First-principles data

formula & space group & case & method & volume [Å³/atom] & experiment \\
\hline
Lu$_3$Y$_2$Pt$_2$In & I-42m, no. 121 & - & r2SCAN & 25 & - \\
Cs$_2$TlYF$_6$ & Fm-3m, no. 225 & - & r2SCAN & 22 & - \\
Sr$_3$YInO$_6$ & R-3c, no. 167 & - & r2SCAN & 15 & - \\
Pt$_3$Ge & R-3c, no. 167 & treated as non-magnetic & r2SCAN+rVV10 & 15 & - \\
Ti$_2$SnH$_3$ & I4/mmm, no. 139 & - & r2SCAN & 11 & - \\
MnAl$_6$ & Cmcm, no. 63 & - & r2SCAN & 15 & - \\
tetragonal BiOCl & P4/nmm & - & r2SCAN+D4 & 19 & volume 18.49 Å³/atom (293 K, diffraction) \\
ScPt2B2C & I4/mmm & - & r2SCAN & 12 & - \\
Ca$_2$P$_2$Se$_6$ & P2$_1$/c, no. 14 & - & r2SCAN+rVV10 & 25 & volume 24.90 Å³/atom (diffraction) \\
CrVO4-type InPO4 & Cmcm & - & r2SCANh & 12 & volume 11.75 Å³/atom (diffraction) \\
CuGeI$_3$ & Pm, no. 6 & - & r2SCAN+rVV10 & 32 & - \\
Ba$_2$CuO$_2$I & C2/m, no. 12 & - & r2SCAN+rVV10 & 29 & Ba2CuO2I (P21/m): volume 28.10 Å³/atom (diffraction) \\
ZnTaAsO$_6$ & P312, no. 149 & - & r2SCAN & 11 & - \\
ThCr2Si2-type PrCo2Si2 & I4/mmm & - & r2SCAN & 16 & - \\
PaN$_2$ & Fm-3m, no. 225 & - & r2SCAN+rVV10 & 13 & - \\
Lu2OsIr & Fm-3m & - & r2SCAN & 18 & - \\
LiLaSn & F-43m, no. 216 & - & PBE & 27 & - \\
La$_2$SbO$_2$ & Cmce, no. 64 & - & r2SCAN & 24 & - \\
Zr$_2$Ta$_3$Si$_4$ & P2$_1$/c, no. 14 & - & r2SCAN+rVV10 & 16 & - \\
Rh2PbSb & P-6m2 & - & r2SCAN & 20 & - \\
B2 LuRh & - & - & r2SCAN+rVV10 & 18 & volume 18.53 Å³/atom (diffraction) \\
barium disilicide (BaSi$_2$) & P6/mmm, no. 191 & - & r2SCAN+rVV10 & 25 & volume 26.87 Å³/atom (diffraction) \\
SrCu & Pnma, no. 62 & - & r2SCAN & 28 & - \\
LaBO3 & Pnma & - & r2SCAN+rVV10 & 12 & volume 12.52 Å³/atom (diffraction) \\